Simulation summary

compound  space group  case  method  volume in the local-density approximation [Å³/atom]  LDA formation energy [eV per atom]  lab value
InAlO$_3$  Pnma  compare: mixture  LDA  9.54  -2.617  -
K$_5$Li$_2$Te$_2$  P4/nmm  compare: mixture  LDA  39.42  -0.735  -
Sr$_3$Nb$_3$Mo$_4$S$_{14}$F$_3$  P$\bar{6}$  compare: elements  LDA  19.02  -1.728  -
InWO4  Pnma  compare: mixture  LDA  13.69  -2.082  -
Mg$_2$Ga  Pnma  compare: elements  LDA  18.95  -0.141  Mg2Ga (P-62c): volume = 20.15 Å³/atom (diffraction), formation enthalpy = -35.1 kJ/mol (referred to solid Mg and solid Ga)
Pb$_4$Bi$_2$Te  R$\bar{3}$m  compare: mixture  LDA  32.44  -0.040  -
Zn8Si18O41(BO3)2  C2  compare: mixture  LDA  13.49  -2.758  -